| crystal | symmetry | case | functional | remark | result | experimental value |
|---|---|---|---|---|---|---|
| SnZrMoSe6 | P3m1 | - | PBE | doubtful: it includes the strain energy of another functional's geometry | E_f -0.62 eV/atom | - |
| K2TaNbO6 | R3m, no. 160 | biaxial ε∥ = +2.25%, (0001) plane | r²SCAN | - | CBM effective mass 0.97 m0 | - |
| K4ZnBiAs | R3m, no. 160 | - | PET-OMAD-S (machine-learned potential) | - | incompressibility 13 GPa | - |
| Li2Fe3SbO8 | Cc, no. 9 | - | PBE+U | - | V/N 10.8 Å³ per atom | - |
| RuRh | C2, no. 5 | biaxial ε∥ = +1%, (010) plane | PET-OMAD-S (machine-learned potential) | - | E_strained − E_unstrained 5.019 meV per atom; mean in-plane stress σ∥ (positive = tensile) 5.907 GPa | - |
| GeSiO4 | Imm2, no. 44 | - | MS2 | - | theoretical E_gap 4.56 eV | - |
| α-GaPO4 | P3_121, no. 152 | P = 8 GPa | LDA | - | static dielectric constant ε0 7.1 | GaPO4 (alpha-quartz type, P3121) at ambient pressure: static permittivity 6.6 (single crystal, along c, 298 K, unclamped, at 1 kHz) |
| sinoite (Si2N2O) | - | biaxial ε∥ = -2%, (001) plane | mBJ | - | theoretical minimum direct band gap 7.024 eV | - |
| BaRhAgIn2 | I4mm, no. 107 | - | PBEsol | - | E_f -0.30 eV/atom | - |
| Si5GeN8 | Pm | +1.5% biaxial strain in the (001) plane | PBE | - | length of lattice vector a 7.834 Å; lattice constant b 2.999 Å; unit-cell parameter c 7.708 Å; crystallographic density Dx 3.457 g/cc; average nearest-neighbor distance ⟨dNN⟩ 1.756 Å; minimum distance from N to its nearest neighbors 1.726 Å | - |
| Mg3ZnO4 | P3m1 | -1.5% biaxial strain in the (11-20) plane | rigid-ion Morse (force field) | - | V/N 11.8 Å³ per atom | - |
| AuAg | Imma | - | PBE | - | V/N 17.8 Å³ per atom | - |
| NiAg2 | I4/mmm, no. 139 | - | WC | - | average Fermi velocity 4.648 10⁵ m/s | - |
| CdSnO2 | P4/nmm, no. 129 | P = 0.5 GPa | LDA | - | hole conductivity effective mass (directional harmonic mean) 0.870 m0 | - |
| HfSnS4 | P-3m1, no. 164 | - | PBE+D3(BJ) | without LO-TO splitting | ω_max(Γ) 356 cm-1 | - |
| Ga2S3 | R-3c | - | PBEsol | - | E_f -0.57 eV/atom | Ga2S3 (Cc): formation enthalpy -516.3 kJ/mol (298 K) |
| CdZnSSe | Pmm2, no. 25 | biaxial ε∥ = -1.6%, (001) plane | PBE | - | hole conductivity effective mass (directional harmonic mean) 0.236 m0; E_strained − E_unstrained 2.716 meV per atom; mean in-plane stress σ∥ (positive = tensile) -1.002 GPa | - |
| GaBP2 | R3m | at 4.5 GPa | AM05 | - | V/N 15.3 Å³ per atom | - |
| wurtzite ZnTe | P63mc | - | PET-MAD-S 1.6+D3(BJ) (machine-learned potential) | - | elastic stiffness c44 20.02 GPa; ν (Hill average) 0.290; speed of sound (longitudinal, polycrystalline) 3.780 km s⁻¹; transverse acoustic velocity vT in polycrystalline form 2.056 km s⁻¹; Debye temperature from elastic constants 225.0 K | ZnTe (F-43m): Poisson's ratio 0.3 (isotropic average of measured elastic constants), longitudinal speed of sound 3.8 km/s (298 K), Debye temperature 225 K (from low-temperature elastic constants, on a single crystal) |
| Bi4S3Se3 | - | sheet | PBE | - | electron affinity (EA) 5.23 eV | - |
| SrPbTi2O6 | P4mm, no. 99 | lattice parameters set to CaPbTi2O6 values | PBE | - | average nearest-neighbor distance ⟨dNN⟩ 1.998 Å; mean distance d_avg of the 4 nearest atoms from the Sr site 2.565 Å | - |
| InGa2Al3N6 | Cm | - | LDA | - | theoretical minimum direct band gap 1.915 eV | - |
| cubic TaC | - | - | WC | - | electronic density of states near the Fermi level (within about 0.2 eV) 0.324 states/eV per atom; average Fermi velocity 9.400 10⁵ m/s | - |
| IrCu2 | I4/mmm, no. 139 | - | LDA | - | electronic density of states near the Fermi level (within about 0.2 eV) 0.872 states/eV per atom; average Fermi velocity 3.874 10⁵ m/s | - |